DFT results

When cubic cesium hafnium iodide (Fm-3m) (+2% biaxial strain in the (110) plane) is calculated with PET-OMAD-S (machine-learned potential), the volume is 43.6 Å³/atom. In the lab, unstrained Cs2HfI6 (Fm-3m) shows a volume of 43.46 Å³/atom (diffraction).